Computed values

1. Ba2 Ga1 O6 Sb1 (P4/mmm, #123): PET-OMAD-S (machine-learned potential) arithmetic mean of the Voigt and Reuss shear moduli 90.42 GPa, Young's modulus (Voigt–Reuss–Hill average) 222.0 GPa, Poisson's ratio (Hill) 0.228, polycrystalline P-wave velocity 6.034 km s⁻¹, polycrystalline transverse sound velocity 3.584 km s⁻¹, θD from elastic constants 499.2 K
2. Sr2AlMnO5F (Pmmm): DFT (PBEsol) (remark: not the ground state) arithmetic mean of the Voigt and Reuss shear moduli 113.8 GPa, Young's modulus (Voigt–Reuss–Hill average) 278.9 GPa, maximum local spin moment 2.317 Bohr magnetons, Poisson's ratio (Hill) 0.226, polycrystalline P-wave velocity 7.678 km s⁻¹, polycrystalline transverse sound velocity 4.568 km s⁻¹
3. wurtzite cadmium telluride (P6_3mc, #186), starting prototype: wurtzite: DFT (PBE) arithmetic mean of the Voigt and Reuss shear moduli 12.99 GPa, Young's modulus (Voigt–Reuss–Hill average) 34.69 GPa, elastic tensor component C11 53.37 GPa, elastic tensor component C12 28.33 GPa, elastic tensor component C13 22.38 GPa; vs expt.: CdTe (F-43m): shear modulus 14.2 GPa, Young's modulus 36.5 GPa (polycrystal, 298 K, hot-pressed Irtran)
4. Cl2 Cr1 H12 I1 P4 (C2/m, #12): PET-OMat-S (machine-learned potential) arithmetic mean of the Voigt and Reuss shear moduli 2.12 GPa, Young's modulus (Voigt–Reuss–Hill average) 5.59 GPa, Poisson's ratio (Hill) 0.317, polycrystalline P-wave velocity 2.217 km s⁻¹, polycrystalline transverse sound velocity 1.149 km s⁻¹, θD from elastic constants 141.2 K
5. O4 Ti1 V1 (Pmmm, #47): CHGNet 0.3.0 (machine-learned potential) arithmetic mean of the Voigt and Reuss shear moduli 55.22 GPa, Young's modulus (Voigt–Reuss–Hill average) 150.6 GPa, Poisson's ratio (Hill) 0.364, polycrystalline P-wave velocity 7.762 km s⁻¹, polycrystalline transverse sound velocity 3.590 km s⁻¹, θD from elastic constants 549.5 K
6. Hf3 N8 Si3 (R3, #146): PET-MAD-S 1.6 (machine-learned potential) arithmetic mean of the Voigt and Reuss shear moduli 80.81 GPa, Young's modulus (Voigt–Reuss–Hill average) 206.2 GPa, elastic tensor component C11 239.0 GPa, elastic tensor component C12 84.53 GPa, elastic tensor component C13 94.79 GPa, elastic tensor component C33 392.1 GPa
7. ordered Mg0.2Zn0.8O (R3m, #160): MACE-MPA-0 (machine-learned potential) arithmetic mean of the Voigt and Reuss shear moduli 43.23 GPa, Young's modulus (Voigt–Reuss–Hill average) 116.5 GPa, elastic tensor component C11 202.6 GPa, elastic tensor component C12 97.62 GPa, elastic tensor component C13 81.87 GPa, elastic tensor component C33 214.8 GPa
8. Al2 Cu1 Se4 (Fd-3m, #227): DFT (PBEsol) arithmetic mean of the Voigt and Reuss shear moduli 25.38 GPa, Young's modulus (Voigt–Reuss–Hill average) 68.71 GPa, elastic tensor component C11 107.1 GPa, elastic tensor component C12 63.98 GPa, elastic tensor component C44 28.29 GPa, Poisson's ratio (Hill) 0.354
9. As1 Br2 Cs1 Sn2 (P-6m2, #187): DFT (PBE) arithmetic mean of the Voigt and Reuss shear moduli 11.00 GPa, Young's modulus (Voigt–Reuss–Hill average) 28.93 GPa, elastic tensor component C11 34.17 GPa, elastic tensor component C12 19.78 GPa, elastic tensor component C13 19.18 GPa, elastic tensor component C33 54.71 GPa
10. Ge1 Ni6 Si1 Sn1 (P-6, #174): MACE-MPA-0 (machine-learned potential) arithmetic mean of the Voigt and Reuss shear moduli 35.66 GPa, Young's modulus (Voigt–Reuss–Hill average) 98.81 GPa, elastic tensor component C11 201.3 GPa, elastic tensor component C12 138.4 GPa, elastic tensor component C13 129.0 GPa, elastic tensor component C33 142.7 GPa
11. Fe1 Ni2 Pt1 (R-3m, #166): EAM (force field) arithmetic mean of the Voigt and Reuss shear moduli 51.85 GPa, Young's modulus (Voigt–Reuss–Hill average) 140.6 GPa, elastic tensor component C11 257.0 GPa, elastic tensor component C12 132.9 GPa, elastic tensor component C13 102.7 GPa, elastic tensor component C33 268.9 GPa
12. ordered In0.5Ga0.5Sb (P3m1, #156): PET-OMAD-S (machine-learned potential) arithmetic mean of the Voigt and Reuss shear moduli 21.38 GPa, Young's modulus (Voigt–Reuss–Hill average) 55.15 GPa, elastic tensor component C11 72.20 GPa, elastic tensor component C12 31.81 GPa, elastic tensor component C13 24.41 GPa, elastic tensor component C33 88.30 GPa
13. titanium dioxide (P4_2/mnm, #136), in the SnO2 lattice: DFT (PBEsol) arithmetic mean of the Voigt and Reuss shear moduli 74.22 GPa, Young's modulus (Voigt–Reuss–Hill average) 173.2 GPa, elastic tensor component C11 133.7 GPa, elastic tensor component C12 21.56 GPa, elastic tensor component C13 79.29 GPa; vs expt.: unstrained TiO2 (P42/mnm): Young's modulus 285.1 GPa (Hill average of measured elastic constants); unstrained TiO2 (rutile, P42/mnm): shear modulus 111 GPa, C11 271.43 GPa (single crystal, 298 K), C12 178 GPa (single crystal, 298 K, adiabatic), C13 149 GPa (single crystal, 293 K)
14. rock-salt cadmium sulfide (Fm-3m, #225): MACE-MPA-0 (machine-learned potential) arithmetic mean of the Voigt and Reuss shear moduli 30.65 GPa, Young's modulus (Voigt–Reuss–Hill average) 80.40 GPa, ΔE relative to the WZ phase 137.2 meV atom⁻¹, Poisson's ratio (Hill) 0.312, polycrystalline P-wave velocity 4.414 km s⁻¹, polycrystalline transverse sound velocity 2.309 km s⁻¹; vs expt.: CdS (P63mc): Young's modulus 45 GPa, Poisson's ratio 0.364 (isotropic average of measured elastic constants), longitudinal speed of sound 4.5 km/s (single crystal, 300 K, piezoelectrically active mode); CdS (hexagonal, P63mc): shear modulus 15 GPa (293 K, polycrystal average from single-crystal data); CdS (hexagonal, point group 6mm, P63mc): transverse speed of sound 1800 m/s (single crystal, shear mode)
15. N5 V3 Zr2 (R-3m, #166): MACE-MPA-0 (machine-learned potential) arithmetic mean of the Voigt and Reuss shear moduli 104.5 GPa, Young's modulus (Voigt–Reuss–Hill average) 274.4 GPa, elastic tensor component C11 355.2 GPa, elastic tensor component C12 167.2 GPa, elastic tensor component C13 190.2 GPa, elastic tensor component C33 411.1 GPa
16. Cu1 Ru1 Ti2 (P4/mmm, #123): PET-OMat-S (machine-learned potential) arithmetic mean of the Voigt and Reuss shear moduli 60.07 GPa, Young's modulus (Voigt–Reuss–Hill average) 159.9 GPa, elastic tensor component C11 265.1 GPa, elastic tensor component C12 109.4 GPa, elastic tensor component C13 128.0 GPa, elastic tensor component C33 180.1 GPa
17. Cu1 Mg5 O6 (Cm, #8): SevenNet-0 (machine-learned potential) arithmetic mean of the Voigt and Reuss shear moduli 41.88 GPa, Young's modulus (Voigt–Reuss–Hill average) 112.7 GPa, Poisson's ratio (Hill) 0.345, polycrystalline P-wave velocity 7.203 km s⁻¹, polycrystalline transverse sound velocity 3.500 km s⁻¹, θD from elastic constants 520.6 K
18. MoW (Pm-3m), on the lattice of NbW: PET-OMat-S (machine-learned potential) arithmetic mean of the Voigt and Reuss shear moduli 108.6 GPa, Young's modulus (Voigt–Reuss–Hill average) 277.3 GPa, elastic tensor component C11 378.5 GPa, elastic tensor component C12 121.8 GPa, elastic tensor component C44 97.06 GPa, Poisson's ratio (Hill) 0.277
19. ordered NaTa0.5Nb0.5O3 (P4/mmm, #123): MACE-MPA-0 (machine-learned potential) arithmetic mean of the Voigt and Reuss shear moduli 99.61 GPa, Young's modulus (Voigt–Reuss–Hill average) 252.8 GPa, elastic tensor component C11 391.9 GPa, elastic tensor component C12 77.94 GPa, elastic tensor component C13 77.12 GPa, elastic tensor component C33 395.4 GPa
20. W2ReO9 (Cmmm): PET-OMAD-S (machine-learned potential) arithmetic mean of the Voigt and Reuss shear moduli 112.7 GPa, Young's modulus (Voigt–Reuss–Hill average) 280.3 GPa
21. boron phosphide (P6_3/mmc, #194): DFT (LDA) arithmetic mean of the Voigt and Reuss shear moduli 48.66 GPa, Young's modulus (Voigt–Reuss–Hill average) 120.0 GPa, elastic tensor component C11 423.5 GPa, elastic tensor component C12 129.2 GPa, elastic tensor component C13 0.28 GPa, elastic tensor component C33 26.22 GPa; vs expt.: BP (F-43m): shear modulus 136 GPa, Young's modulus 324 GPa
22. Na1 O5 Ta2 (Cmmm, #65): MACE-MPA-0 (machine-learned potential) arithmetic mean of the Voigt and Reuss shear moduli 63.65 GPa, Young's modulus (Voigt–Reuss–Hill average) 170.3 GPa, largest normal-mode wavenumber at the simulation cell's Brillouin-zone center 623.7 cm⁻¹, Poisson's ratio (Hill) 0.338, polycrystalline P-wave velocity 5.817 km s⁻¹, polycrystalline transverse sound velocity 2.880 km s⁻¹
23. Ga1 Ge1 Sc3 (Pm-3m, #221): PBE+rVV10L arithmetic mean of the Voigt and Reuss shear moduli 37.83 GPa, Young's modulus (Voigt–Reuss–Hill average) 93.65 GPa, elastic tensor component C11 173.5 GPa, elastic tensor component C12 2.55 GPa, elastic tensor component C44 20.35 GPa, Poisson's ratio (Hill) 0.238
24. HfTe2 (Pa-3): rev-vdW-DF2 arithmetic mean of the Voigt and Reuss shear moduli 27.15 GPa, Young's modulus (Voigt–Reuss–Hill average) 72.08 GPa, ΔE vs. 1T structure 289.1 meV atom⁻¹, Poisson's ratio (Hill) 0.327, polycrystalline P-wave velocity 3.602 km s⁻¹, polycrystalline transverse sound velocity 1.825 km s⁻¹